Simulation summary

| Compound | Space group | Case | Theory | Rigidity modulus [GPa] | Young's modulus of elasticity [GPa] | measured |
|---|---|---|---|---|---|---|
| PtLi2O2 | Immm | - | DFT-r2SCAN | 48 | 124 | - |
| LiB3 | R-3m | - | DFT-r2SCAN | 79 | 197 | - |
| GaIr4NiW2 | P4/mmm | - | DFT-r2SCAN | 155 | 396 | - |
| UPdO4 | P-1 | no spin | DFT-r2SCAN | 35 | 91 | - |
| cubic perovskite HgRbF3 | - | - | DFT-r2SCAN | 16 | 44 | - |
| Ta2ScB2O | Cmmm | - | DFT-PBE | 125.9 | 320 | - |
| KZnP | P63/mmc | - | r²SCAN+rVV10 | 32 | 77 | - |
| zinc-blende InSb | F-43m | - | DFT-r2SCAN | 23 | 58 | shear modulus 23 GPa (isotropic average), Young's modulus 61.9 GPa (zincblende, isotropic polycrystal average) |
| AuCuTi | Imm2 | - | DFT-r2SCAN | 43 | 117 | - |
| ordered Rb0.5K1.5NiC2 | P-3m1 | - | r²SCAN+rVV10 | 17 | 46 | - |
| cubic NbN | - | - | DFT-r2SCAN | 131 | 347 | shear modulus 165 GPa (Voigt average of elastic constants measured by neutron scattering), Young's modulus 400 GPa (sound velocity) |
| BiTiZr | I4/mmm | - | DFT-PBE | 32 | 86 | - |
| Os2LaSi2 | I4/mmm | - | DFT-r2SCAN | 88 | 218 | - |
| antiperovskite CdNi3C | - | - | DFT-r2SCAN | 63 | 172 | - |
| CrVB8 | P2/m | - | DFT-r2SCAN | 263 | 588 | - |
| PdHgS2 | P21/c | - | DFT-r2SCAN | 20 | 54 | - |
| CuGdSb2 | P4/nmm | - | DFT-r2SCAN | 30 | 79 | - |
| B2 AuMg | - | - | DFT-PBE | 30 | 81 | - |
| LaRuPH | P4/nmm | - | DFT-r2SCAN | 71 | 173 | - |
| AuRbSe2 | P2/m | - | r²SCAN+rVV10 | 10 | 25 | - |
| ordered Ba0.5Sr0.5HgO2 | R-3m | - | DFT-r2SCAN | 12 | 33 | - |
| ZnAg2Lu | Fm-3m | - | DFT-r2SCAN | 11 | 32 | - |
| CrScC2 | P63/mmc | - | DFT-PBE | 133.2 | 330 | - |
| NeTl2Ca3O4 | P-3m1 | - | r²SCAN+rVV10 | 18.8 | 47.2 | - |
| TcMnF6 | R-3 | - | DFT-r2SCAN | 22 | 50 | - |
| Os9Ru | R3m | - | DFT-r2SCAN | 262 | 651 | - |
| PdTiSi | Pnma | - | DFT-r2SCAN | 94.5 | 241 | - |
| α-quartz SiO2 | P3221 | - | DFT-r2SCAN | 44 | 96 | shear modulus 45 GPa (quartz, isotropic polycrystalline average), Young's modulus 76 GPa (quartz, single crystal, whisker, tensile along whisker axis) |
| EuGe2 | P-3m1 | - | DFT-r2SCAN | 27.3 | 70 | - |
| ScB2C2 | Pbam | - | DFT-PBE | 152 | 361 | - |
| Os2Ta3C3 | I4/mmm | no spin | DFT-r2SCAN | 204 | 510 | - |
| NiMoSi | P-62m | - | DFT-r2SCAN | 104.7 | 275 | - |